First-principles data

formula & symmetry & case & method & computed band gap [eV] & observed \\
\hline
4H hexagonal metallic silver & - & (0001) slab, 4.8 Å slab & r2SCAN & 0.00 & bulk Ag (phase not stated): band gap 0 eV (a metal, no gap) \\
TaHfCo3Ga & P-6m2 & - & PBE & 0.00 & - \\
HfO2 & Pbca & (001) surface, 15.1 Å film & HSE06@PBE & 5.02 & bulk HfO2 (monoclinic, P21/c): band gap 5.7 eV \\
LaCuOSe & P4/nmm & (100) surface, 6.0 Å film & HSE06 & 1.85 & bulk LaCuOSe (P4/nmm): band gap 2.8 eV (powder, diffuse reflectance absorption edge) \\